With PET-OMat-S (machine-learned potential), we obtain for Al6NbMo (C2/m) a formation energy per atom of -0.4 eV per atom. Calculations on O3-CrKS2 (ferromagnetic) with DFT (PBE) yield a V/N of 21 Å^3/atom. As measured, CrKS2 (R-3m) has a volume of 19.99 Å³/atom (diffraction). With DFT (LDA), we obtain for Cd2SSe (Amm2) a DOS within ~0.2 eV of E_F of 0.054 states/eV per atom. Calculations on Pb4Zr2Sb2O13 (Imm2) (at 9 GPa) with GLLB-SC yield an average electron effective mass of 0.38 m0. Calculations on PtNi3Al4 (P4/mmm) with DFT (r2SCAN) yield a DOS(E_F) of 0.402 states/eV per atom. With DFT (PBEsol), we obtain for ordered Hf0.5Ti0.5Ge (P21/m) (constrained to the HfTiSi2 lattice) a ⟨d_NN⟩ of 2.546 Å and a ⟨d_NN⟩ (Ge site, 9-fold coordination) of 2.639 Å. Calculations on TiCaO3 (Pnma) (constrained to the CaMnO3 lattice) with hybrid DFT (HSE06) yield a calculated direct band gap of 4.022 eV. Experiment gives unstrained TiCaO3 (orthorhombic perovskite, Pnma) a smallest direct gap of 3.5 eV (Gamma-Gamma, approximate). With PET-OMAD-S (machine-learned potential), we obtain for Sc3LaN4 (Cmmm) (constrained to the YSc3N4 lattice) a bulk elastic modulus of 222 GPa.